DFT (r2SCAN) predicts that Ca1 H3 N1 (P2<sub>1</sub>2<sub>1</sub>2<sub>1</sub>) has a magnetic moment of 0.0 μB/atom.

DFT (PBE) gives Cd1 Cl2 Hg2 Se2 (I2<sub>1</sub>2<sub>1</sub>2<sub>1</sub>) a density of 5.81 g/cm³, an energy above competing phases of 7 meV/atom and a cohesive energy of 1.92 eV/atom.

DFT (PBE) predicts that Ce2PdIn8 (P4/mmm) has a bulk modulus of 58 GPa.

DFT (PBE) gives Tl2SrSiS4 (Ama2) a density of 5.03 g/cm³, an energy above competing phases of 62 meV/atom and a cohesive energy of 3.74 eV/atom.

r²SCAN+rVV10 predicts that Br1 I1 Ni1 (P6<sub>3</sub>mc) has a formation energy of -0.5 eV/atom.

DFT (r2SCAN) gives C1 Gd2 O5 (Cmcm) a density of 6.67 g/cm³ and a cohesive energy of 6.72 eV/atom.

DFT (r2SCAN) gives Cr1 O4 Se1 (P2<sub>1</sub>/m) a formation energy of -1.4 eV/atom.

DFT (r2SCAN) gives Cs1 F3 Pt1 (Pm-3m) a magnetic moment of 0.0 μB/atom.

r²SCAN+U predicts that Li2FeW2O8 (P-1) has a volume of 11 Å³/atom.

DFT (r2SCAN) gives B1 Rh4 (Cmcm) a density of 11.33 g/cm³, an energy above competing phases of 64 meV/atom, a cohesive energy of 5.71 eV/atom and a states at Fermi level of 1.18 per eV per atom.

DFT (r2SCAN) predicts that C2 Cu1 Fe1 O6 (R-3) has a volume of 9 Å³/atom.

DFT (r2SCAN) predicts that WC-type ZrTe has a shear modulus of 58.8 GPa and a Young's modulus of 147 GPa.

DFT (PBEsol) predicts that Cs6HgBiF2 (Fm-3m) has a computed band gap of 0.0 eV.

hybrid DFT (HSE06) predicts that ordered Na<sub>0.5</sub>Li<sub>0.5</sub>AlS<sub>2</sub> (Pc) has a computed least direct gap of 5.12 eV.

DFT (PBE) gives C1 Cr2 Mn1 (Pnma) a density of 7.42 g/cm³, an energy above competing phases of 7 meV/atom, a cohesive energy of 5.09 eV/atom and a states at Fermi level of 1.00 per eV per atom.

r²SCAN+rVV10 predicts that Au1 Br1 I2 (P-1) has a formation energy of -0.1 eV/atom.

the RPA on the volume (on PBEsol's orbitals) gives Na5 Np1 O6 (C2/m) a volume by the RPA of 12.90 Å³ per atom. In the lab, it shows a volume of 13.07 Å³/atom (298 K, diffraction).

DFT (PBE) gives As1 Fe1 Nb1 (F-43m) a density of 8.03 g/cm³ and a cohesive energy of 5.48 eV/atom.

r²SCAN+U predicts that F6 Mo1 V1 (P312) has a density of 4.34 g/cm³.

r²SCAN+rVV10 predicts that Br12 Se2 W3 (P-1) has a formation energy of -0.5 eV/atom.

r²SCAN+U predicts that Ba4 O12 Os2 Ti1 Zn1 (R-3m) has a formation energy of -2.5 eV/atom.

vdW-DF3-opt2 gives Cl4 O4 Ta1 Tc1 (Amm2) a formation energy of -1.6 eV/atom.

DFT (r2SCAN) gives Be1 Br2 Li2 Te1 (P3m1) a computed band gap of 2.7 eV.

DFT (r2SCAN) gives Ag1 Al1 Mg2 S4 (I-4) a magnetic moment of 0.0 μB/atom.

DFT (r2SCAN) predicts that La1 Zn13 (Fm-3c) has a density of 7.51 g/cm³, an energy above competing phases of -19 meV/atom, a cohesive energy of 1.90 eV/atom and a states at Fermi level of 0.23 per eV per atom.

r²SCAN+rVV10 gives Br1 I1 Pd1 (P2<sub>1</sub>/c) a volume of 29 Å³/atom.

DFT (PBE) gives B-Ta2O5 (C2/c) a formation energy of -2.8 eV/atom. Experimentally, Ta2O5 (phase not stated) has a formation enthalpy of -2050 kJ/mol (293 K).

r²SCAN+U gives Cl4 Mn1 Pb1 (I4<sub>1</sub>/a) a volume of 26 Å³/atom.

DFT (r2SCAN) gives B2 F7 Na1 (C2/c) a formation energy of -3.1 eV/atom.

r²SCAN+U gives Ba1 Fe1 O4 Si1 (Pm) a density of 4.51 g/cm³ and an energy above competing phases of 51 meV/atom.

DFT (r2SCAN) predicts that K1 O6 Os1 U1 (P4/nmm) has a largest atomic moment of 1.12 μB, a magnetisation of 0.00 T and a lead of parallel spins over the best other order of -109.6 meV per magnetic atom.

DFT (PBE) predicts that Lu2Ni3Si5 (Ibam) has a formation energy of -0.7 eV/atom.